Simulation summary

Within PET-OMATPES (a learned potential that was trained on r²SCAN), at its own relaxed structure and not DFT's, B2 HfCo [Pm-3m, no. 221] is found to have a volume per atom of 15.8 A^3/atom. Measurements on it find a volume of 15.84 Å³/atom (diffraction).
Cs2TeI6 (cesium hexaiodotellurate) [Fm-3m, no. 225] was studied in BEEF-vdW, where its volume per atom equals 51.0 A^3/atom.
Within optB88-vdW, calcite CaCO3 [R-3c] is found to have a volume per atom of 12.3 A^3/atom. Experiment gives CaCO3 (R-3c) a volume of 12.27 Å³/atom (diffraction).
Within HSE06+D3, CsCl-type TmAu [Pm-3m] is found to have a volume per atom of 20.9 A^3/atom. As measured, it has a volume of 21.73 Å³/atom (diffraction).
ErAu [Pm-3m] was studied in r²SCAN0, where its volume per atom equals 22.1 A^3/atom. When ErAu (Pm-3m) is measured, the volume is 22.08 Å³/atom (diffraction).
D023 hafnium trialuminide was studied in vdW-DF2, where its volume per atom equals 17.7 A^3/atom.
Within r²SCANh, LiYbW2O8 [P2/c, no. 13] is found to have a volume per atom of 11.9 A^3/atom. Experiment gives it a volume of 11.82 Å³/atom (diffraction).
Within PET-MAD (a learned potential that was trained on r²SCAN), at its own relaxed structure and not DFT's, rhombohedral antimony triiodide is found to have a volume per atom of 43.1 A^3/atom. Experimentally, SbI3 (R-3) has a volume of 42.20 Å³/atom (diffraction).